Simulation summary

| compound | symmetry | system | functional | remark | result | experimental value |
|---|---|---|---|---|---|---|
| trigonal PtAu | P-3m1 | Au and Pt on each other's sites, charge: 0 | r2SCAN meta-GGA | - | E_f (close antisite pair) 0.19 eV | - |
| triclinic barium hexafluoroarsenate | P1 | Hᵢ, at the allowed chemical potentials that minimize its formation energy | r2SCAN+rVV10 with HSE06 band edges | further charges may be stable | formation energy (EF = Eg/2) 0.62 eV | - |
| monoclinic HfNb₅C₄ | C2/m | (001) surface, Nb termination above Nb and C and, on the other side, Nb termination above C and Nb | r2SCAN meta-GGA | - | surface energy averaged over both terminations 2.91 J/m^2; mean tensile surface stress averaged over in-plane directions 1.0 N/m | - |
| germanium-III | - | (100) surface, Ge termination above Ge, Ge and Ge, from the bulk band edges | HSE06 hybrid DFT | - | CBM depth below vacuum 4.01 eV | Ge (cubic, Fd-3m): electron affinity = 4.13 eV |
| Fe₀.₂₅Sc₀.₇₅F₃ | R-3c | random alloy | r2SCAN+U | - | mean separation between nearest-neighbor iron and fluorine atoms 1.94 Å; mean separation between nearest-neighbor scandium and fluorine atoms 2.01 Å | - |
| hexagonal InGaO₃ | P6₃/mmc | Oᵢ | r2SCAN with HSE06 band edges | - | number of singly occupied orbitals in the +2 charge state 0.00; number of singly occupied orbitals in the +1 charge state 1; number of singly occupied orbitals in the 0 charge state 0.00; number of singly occupied orbitals in the -2 charge state 0.00 | - |
| orthorhombic TiAsTe | Immm | v(Te)×, Te-rich | r2SCAN meta-GGA | - | formation energy 1.96 eV | - |
| rhombohedral Ba₂MgB₆O₁₂ | R-3 | Tb(Ba) | r2SCAN with HSE06 band edges | further charges may be stable; 4f levels left out | (+1/-1) CTL above the VBM 5.40 eV; (+1/-1) CTL below the CBM 1.79 eV; (-1/-3) CTL above the VBM 6.16 eV; (-1/-3) CTL below the CBM 1.03 eV | - |
| orthorhombic BaMgTe₂O₇ | Ama2 | S(O), Wyckoff position 8c at (0.01, 0.14, 0.69) | r2SCAN with HSE06 band edges | further charges may be stable | (+2/0) CTL above the VBM 1.71 eV; (+2/0) CTL below the CBM 2.10 eV | - |
| BaSn2O3 | C2/c | O vacancy, site 4e at 0 0.63 0.25 | DD-RSH-CAM | further charges may be stable | (+2/+1) CTL above the VBM 0.60 eV; (+2/+1) CTL below the CBM 1.51 eV; (+1/0) CTL above the VBM 0.84 eV; (+1/0) CTL below the CBM 1.28 eV | - |
| MgO | Fm-3m | B on Mg's site next to interstitial H | HSE06 hybrid DFT | - | metastable (+2/+1) CTL above the VBM 4.43 eV; metastable (+2/+1) CTL below the CBM 2.12 eV; metastable (+1/0) CTL above the VBM 2.21 eV; metastable (+1/0) CTL below the CBM 4.33 eV | - |
| monoclinic gallium oxide | - | F(O)–Zr(Ga) pair | r2SCAN meta-GGA | - | binding energy Eb (F(O)• + Zr(Ga)• -> (F(O)-Zr(Ga))••, energy released on pairing) -0.58 eV | - |
| hexagonal La₃CoWO₆S₃ | P6₃/m | v(La), at the allowed chemical potentials that minimize its formation energy | r2SCAN with HSE06 band edges | further charges may be stable | formation energy (charge +1, Fermi level at VBM) 3.53 eV; formation energy (charge -1, Fermi level at VBM) 4.27 eV; formation energy (charge -2, Fermi level at VBM) 4.61 eV; formation energy (charge -3, Fermi level at VBM) 5.53 eV | - |
| L12 ZrPt₃ | Pm-3m | (111) surface, ZrPt₃ termination above ZrPt₃ | r2SCAN meta-GGA | - | mean of the two principal surface stresses (tension positive) 3.7 N/m | - |
| α-alumina | R-3c | C(Al)–La(Al) pair | HSE06 hybrid DFT | C_Al–La_Al(+3) may not be converged; the host may rearrange around C_Al–La_Al(+3); another spin is within 0.1 eV | net spin moment at charge +3 0 Bohr magnetons | - |
| Bi2O2Se | C2/c | - | r2SCAN+rVV10 | - | calculated bandgap 1.27 eV | - |
| Ga-1212 (Sr₂YCu₂GaO₇) | - | (310) surface, Cu termination above SrO₂, from the bulk band edges | HSE06 hybrid DFT | - | ionisation energy 6.12 eV | - |
| monoclinic Ba₃SnP₃ | P2₁/c | v(Ba), 4e (0.23, 0.57, 0.2), under optimal growth conditions for forming this defect | r2SCAN+rVV10 with HSE06 band edges | further charges may be stable | formation energy (charge -2, Fermi level at VBM) 2.16 eV; formation energy (charge -3, Fermi level at VBM) 3.90 eV; formation energy (charge -4, Fermi level at VBM) 5.78 eV | - |
| BaCu(SeO3)2 | C2/c | (010) surface, ending in half a plane of O over half a plane of O and 2 O, from the bulk band edges | r2SCAN meta-GGA | - | CBM depth below vacuum 3.69 eV | - |
| ZnTe | - | Sb migration by the interstitial mechanism, zinc-blende, charge -1 | r2SCAN meta-GGA | The final single points moved r2SCAN's barrier by +0.14 eV, so it depends on the k-points, or on which electronic state a run finds; this method missed its lab check | 3D migration barrier 0.55 eV | - |
| pyrite-type magnesium ditelluride | - | Se(Te) | r2SCAN+rVV10 with HSE06 band edges | - | number of singly occupied orbitals in the 0 charge state 0.00; number of singly occupied orbitals in the -1 charge state 1 | - |
| monoclinic GaAl₃N₄ | Cm | Hᵢ | DD-RSH-CAM | - | (+1/-1) CTL above the VBM 3.58 eV; (+1/-1) CTL below the CBM 2.07 eV | - |
| Bi12GeO20 | I23 | - | r2SCAN meta-GGA | - | volume per atom 16.0 Å3/atom | volume = 15.82 Å³/atom (diffraction) |
| tetragonal LaNi₂P₂ | I4/mmm | (101) surface, P termination above Ni | r2SCAN meta-GGA | - | mean of the two principal surface stresses (tension positive) 2.0 N/m | - |
| tetragonal RbCuO | I4/mmm | (001) surface, RbCuO termination above RbCuO, from the bulk band edges | r2SCAN meta-GGA | - | ionisation energy 3.22 eV | - |
| monoclinic Pb₄O(BO₃)(PO₄) | P2₁/c | v(P), at the allowed chemical potentials that minimize its formation energy | r2SCAN with HSE06 band edges | - | formation energy (charge -5, Fermi level at VBM) 13.44 eV | - |
| Te | C2/m | (100) surface, ending in half a plane of Te over Te and Te | r2SCAN+rVV10 | - | mean of the two principal surface stresses (tension positive) 0.6 N/m | - |
| wurtzite zinc oxide | - | Li(Zn), at the allowed chemical potentials that minimize its formation energy | r2SCAN with HSE06 band edges | further charges may be stable | formation energy (EF = Eg/2) 0.76 eV | - |
| monoclinic BiInS₃ | P2₁/m | Sn(Bi), at the allowed chemical potentials that minimize its formation energy | r2SCAN+rVV10 with HSE06 band edges | further charges may be stable | formation energy (EF = Eg/2) 0.22 eV | - |
| orthorhombic Ca₄FeN₄ | Ibca | (011) surface, N termination above a half-occupied layer of N, Ca, Fe, Ca, Ca, 2 N, 2 Ca and N | r2SCAN meta-GGA | - | energy of occupied surface states above the valence band maximum 0.41 eV; energy of the lowest unoccupied surface state below the CBM 0.12 eV; mean of the two principal surface stresses (tension positive) -0.5 N/m | - |
| RhIr3 | I4/mmm | (101) surface, ending in half a plane of Rh over Ir | r2SCAN meta-GGA | - | work function 4.92 eV | - |
| tetragonal BaPr₂Sc₂O₇ | P4₂/mnm | Mg(Sc) | r2SCAN with HSE06 band edges | - | number of singly occupied orbitals in the 0 charge state 1; number of singly occupied orbitals in the -1 charge state 0.00 | - |